Calculated properties

lonsdaleite germanium, ε_biax = +1.2% in the (11-20) plane by SevenNet-l3i5 (machine-learned potential) => V/N 24.2 A^3/atom [measured: unstrained Ge (Fd-3m): volume 22.64 Å³/atom (298 K, diffraction)]